In$_{2}$Se$_{2}$S (I4$_{1}$/amd) was studied in r²SCAN+rVV10, where its modulus of elasticity in shear equals 15 GPa and its elastic modulus equals 42 GPa.
Within DFT-r2SCAN, the Ni-Cu compound NiCu$_{2}$ (Immm) is found to have a modulus of elasticity in shear of 70 GPa and an elastic modulus of 186 GPa.
Within DFT-r2SCAN, LuV2Ga4 (I4/mmm) is found to have a modulus of elasticity in shear of 84.6 GPa and an elastic modulus of 208 GPa.
Within r²SCAN+rVV10, thallium(I) sulfide (Tl$_{2}$S) (P-3m1) is found to have a modulus of elasticity in shear of 9 GPa and an elastic modulus of 23 GPa.
Within r²SCAN+rVV10, cupric oxide (CuO) (P4$_{2}$/mmc) is found to have a modulus of elasticity in shear of 27 GPa and an elastic modulus of 78 GPa. Experimentally, CuO (C2/c) has a shear modulus of 47 GPa (polycrystal, measured elastic data extrapolated to full density) and a Young's modulus of 125 GPa (polycrystal, measured elastic data extrapolated to full density).
Ti2Co3Si (P63/mmc) was studied in DFT-r2SCAN, where its modulus of elasticity in shear equals 96 GPa and its elastic modulus equals 251 GPa.
Within DFT-r2SCAN, LuCuTe2 (P3m1) is found to have a modulus of elasticity in shear of 27 GPa and an elastic modulus of 69 GPa.
potassium scandium sulfide (KScS$_{2}$) (R-3m) was studied in r²SCAN+rVV10, where its modulus of elasticity in shear equals 36 GPa and its elastic modulus equals 89 GPa.
the Hf-Ni-Pd compound Hf$_{6}$NiPd$_{2}$ (I4/mcm) was studied in DFT-PBE, where its modulus of elasticity in shear equals 15 GPa and its elastic modulus equals 45 GPa.
Within DFT-r2SCAN, Eu2Ir2Si (C2/c) is found to have a modulus of elasticity in shear of 35 GPa and an elastic modulus of 93 GPa.
zirconium molybdenum beryllium silicide (Zr$_{4}$MoBeSi$_{2}$) (I4/mcm) was studied in DFT-r2SCAN, where its modulus of elasticity in shear equals 77 GPa and its elastic modulus equals 195 GPa.
magnesite (MgCO3) (R-3c) was studied in DFT-r2SCAN, where its modulus of elasticity in shear equals 72 GPa and its elastic modulus equals 179 GPa. As measured, it has a shear modulus of 67.93 GPa (calcite type, 298 K, Hill average of single-crystal stiffnesses, ultrasonic pulse) and a Young's modulus of 169.7 GPa (magnesite).
Bi$_{2}$B$_{2}$O$_{3}$Te$_{3}$ (R32) was studied in r²SCAN+rVV10, where its modulus of elasticity in shear equals 14 GPa and its elastic modulus equals 37 GPa.
Ta2CrB2 (P4/mbm) was studied in DFT-r2SCAN, where its modulus of elasticity in shear equals 223.2 GPa and its elastic modulus equals 535 GPa.
Within DFT-PBE, Pt5B4 (Cmcm) is found to have a modulus of elasticity in shear of 65 GPa and an elastic modulus of 174 GPa.
Within DFT-r2SCAN, rubidium scandium sulfide (RbScS$_{2}$) (R-3m) is found to have a modulus of elasticity in shear of 32.8 GPa and an elastic modulus of 81 GPa.
Within DFT-PBE, Sc$_{5}$B$_{6}$C$_{6}$ (P-31m) is found to have a modulus of elasticity in shear of 191 GPa and an elastic modulus of 441 GPa.
ytterbium rhenium boride (YbReB$_{4}$) (Cmmm) was studied in DFT-r2SCAN, where its modulus of elasticity in shear equals 198 GPa and its elastic modulus equals 460 GPa.
Within r²SCAN+rVV10, KTl$_{2}$(CO$_{3}$)Cl (P6$_{3}$/mmc) is found to have a modulus of elasticity in shear of 13 GPa and an elastic modulus of 34 GPa.
Within DFT-r2SCAN, nickel beryllium boride (NiBeB) (Cmcm) is found to have a modulus of elasticity in shear of 116 GPa and an elastic modulus of 291 GPa.
Within DFT-r2SCAN, lithium zinc silicate (Li$_{2}$ZnSiO$_{4}$) (I-42m) is found to have a modulus of elasticity in shear of 58 GPa and an elastic modulus of 147 GPa.
Within DFT-r2SCAN, osmium platinum indium phosphide (Os$_{4}$Pt$_{4}$In$_{2}$P) (P4/mmm) is found to have a modulus of elasticity in shear of 95 GPa and an elastic modulus of 253 GPa.
Within DFT-PBE, CePdIn (P-62m) is found to have a modulus of elasticity in shear of 31.4 GPa and an elastic modulus of 83 GPa.
Within DFT-r2SCAN, AcNi2Sn2 (P21/m) is found to have a modulus of elasticity in shear of 30 GPa and an elastic modulus of 82 GPa.